Compound & Symmetry & Case & Functional & V/N [Å^3/atom] & expt. \\
\hline
tetragonal Co3 Fe3 Ni1 & I4mm & +2.4% isotropic strain within the (110) plane & DFT (r2SCAN) & 11.3 & - \\
Ni4RhAl5 & P4/mmm & - & DFT (r2SCAN) & 12.0 & - \\
orthorhombic Ag2 Ge1 S3 & Cmc21 & +0.8% isotropic strain within the (100) plane & SevenNet-l3i5 (machine-learned potential) & 23.2 & unstrained Ag2 Ge1 S3 (Cmc21): volume 22.06 Å³/atom (diffraction) \\
TaO2 & Fm-3m & - & DFT (r2SCAN) & 10.2 & TaO2 (I41/a): volume 11.31 Å³/atom (diffraction) \\
Bi2Sb2O3 & R-3m & - & vdW-DF3-opt2 & 20.6 & - \\
CdZr3C2 & P63/mmc & - & DFT (r2SCAN) & 16.7 & - \\
TaWZrS6 & Cm & - & rev-vdW-DF2 & 19.6 & - \\
trigonal Ga1 Y3 Zn2 & P-3m1 & +2.4% isotropic strain within the (0001) plane & DFT (r2SCAN) & 23.6 & - \\
monoclinic Cd1 Pb2 S4 Sn1 & C2/m & - & DFT (PBEsol) & 23.7 & - \\
cubic In1 Ir1 Mg1 Zr1 & F-43m & - & HSEsol & 17.4 & - \\
monoclinic Ag2 Li2 O4 Rh1 & C2/m & - & SevenNet-l3i5 (machine-learned potential) & 11.9 & - \\
monoclinic Ag1 Nb1 O4 Zn1 & C2 & chemically ordered, I-4 & MACE-MPA-0 (machine-learned potential) & 17.5 & - \\